Li$_2$BeSiTe$_4$ in P1, no. 1 (biaxially strained by +3% in the (001) plane) was studied in sX-LDA, where its computed direct band gap equals 0.941 eV. Within HSE06, L21 TiCu$_2$Al is found to have a density of electronic states g(E) within roughly 0.2 eV on either side of the Fermi level of 0.325 states/eV per atom and a mean carrier speed at the Fermi energy of 6.672 10⁵ m/s. Within PBEsol, Nb3W2Mo3 in Immm (-2% biaxial strain in the (001) plane) is found to have a density of electronic states g(E) within roughly 0.2 eV on either side of the Fermi level of 0.476 states/eV per atom, a strain energy per atom of 18.24 meV/atom and a half-trace of the in-plane stress tensor (compression negative) of -9.437 GPa. SiO$_2$ in P2$_1$/c, no. 14 (-3% (001) biaxial strain, out-of-plane dimension fixed) was studied in PBEsol (remark: without LO-TO splitting), where its top zone-centre optical mode equals 1233 1/cm. When unstrained SiO2 (rutile (stishovite), P42/mnm) is measured, the highest zone-centre phonon is 967 cm⁻¹ (Raman scattering). Within PBEsol, Ir2Co in C2/m (remark: doubtful: two programs disagree under PBEsol) is found to have a total magnetic moment per atom of 0.5 μ_B/atom. Ti$_2$FeN in P6$_3$/mmc, no. 194 was studied in PBEsol+DMFT, where its long-time d-shell moment in the paramagnet (maximum over sites) equals 0.484 Bohr magnetons, its instantaneous d-shell moment (maximum over sites) equals 1.827 Bohr magnetons and its m*/m$_{band}$ equals 1.617. Within rVV10, bromoform (CHBr3) in P63 is found to have an average volume per atom of 23 Å^3/atom. LiBa4Nb3O12 in Im-3m was studied in PBEsol, where its computed bandgap energy equals 2.4 eV.